Simulation summary

* C2H12F6N6Ti (C2/m, #12), (001) biaxial strain, ε = -1.2%: SevenNet-0+D3(BJ) (machine-learned potential) volume 9.8 Å³ per atom
* TiAu4 (I4/m, #87), +1.5% uniaxial deformation along [110]: r2SCAN volume 17.0 Å³ per atom
* CH7N3O3 (P21/c): rVV10 enthalpy of formation -0.32 eV atom⁻¹
* Mn2FeGe3 (Cmmm, #65): LDA incompressibility 175 GPa
* KNaPH (P3m1), +3% uniaxial strain along [11-20]: BEEF-vdW reciprocal of the direction-averaged inverse hole effective mass 1.190 m_0, strain energy 2.178 meV per atom, axial stress under uniaxial loading (tensile positive) 1.017 GPa
* K2Cd2STeSe (Cm, #8), (001) biaxial strain, ε = +0.75%: PBE0 calculated minimum direct band gap 2.840 eV
* W4NiGaS8 (F-43m, #216): MACE-MPA-0 (machine-learned potential) volume 17.4 Å³ per atom
* Mn2Pd5Cu (I4/mmm, #139): r2SCAN magnetic moment 1.18 μ_B/atom
* Ca2Au2Cu3 (C2/m, #12), -2.4% uniaxial deformation along [001]: r2SCAN calculated Eg 0.00 eV
* wolframite-type scandium tantalate: HSE06 shortest Ta–X distance (X in the first shell) 1.891 Å, largest Ta–ligand distance in the first coordination shell 2.127 Å
* TeSe2 (C2): LDA (remark: doubtful: it relaxed to a cell whose proportions differ from the given one's by over 8%) enthalpy of formation -0.03 eV atom⁻¹
* C2H6N10O2 (P-1, #2): PBEsol+D3 enthalpy of formation -0.33 eV atom⁻¹ [experiment: formation enthalpy = 425.7 kJ/mol, or 0.2206 eV/atom (oxygen bomb combustion calorimetry)]
* In2Ga3As2Bi3 (Imm2, #44), (001) biaxial strain, ε = +1.5%: r2SCAN density of states N(E) averaged over approximately EF ± 0.2 eV 0.063 states/eV per atom, strain energy 2.781 meV per atom, average in-plane stress (σxx + σyy)/2 (tensile > 0) 0.996 GPa
* LuNbSe4 (C2/c, #15), (001) biaxial strain, ε = +1%: PET-OMat-S (machine-learned potential) volume 24.7 Å³ per atom
* CoNi5 (Cmmm), on the lattice of CoPd5: PBEsol calculated Eg 0.00 eV
* TaNb2Co2Al7 (Cm, #8): MS2 density of states N(E) averaged over approximately EF ± 0.4 eV 0.618 states/eV per atom
* Heusler Co2MnGa (Fm-3m, #225): r2SCAN-L density of states N(E) averaged over approximately EF ± 0.2 eV 0.591 states/eV per atom, Fermi-surface average of vF 2.165 10⁵ m/s, near-EF spin polarization 53.22 %, maximum atom-resolved spin moment 2.802 μB, relative energy E_rel vs. the P4/mmm (form 1) polymorph -68.70 meV per atom [experiment: ordered moment = 3 μB (L21, for Mn)]
* LiCd2AlSe4 (I-4): rSCAN enthalpy of formation -1.01 eV atom⁻¹
* Sc2Ge2O7 (C2/m), at 9 GPa: LDA effective mass of electrons 0.61 m_0
* NiPt2 (Cmmm, #65): PBEsol magnetic moment 0.32 μ_B/atom
* Mg4ZnGa (P4/mmm, #123), +3% uniaxial deformation along [100]: r2SCAN+D4 density of states N(E) averaged over approximately EF ± 0.2 eV 0.334 states/eV per atom
* TaPd8 (I4/mmm, #139): HSE06 min. optical phonon freq. at Γ (imag. as negative) 91.13 cm⁻¹
* Mg2STe (P-4m2): MS0 total-energy difference E − E(ordered I-42d) 27.78 meV per atom
* Ru (Im-3m): PBEsol density of states N(E) averaged over approximately EF ± 0.2 eV 1.898 states/eV per atom, Fermi-surface average of vF 3.784 10⁵ m/s, energy relative to fcc 547.4 meV per atom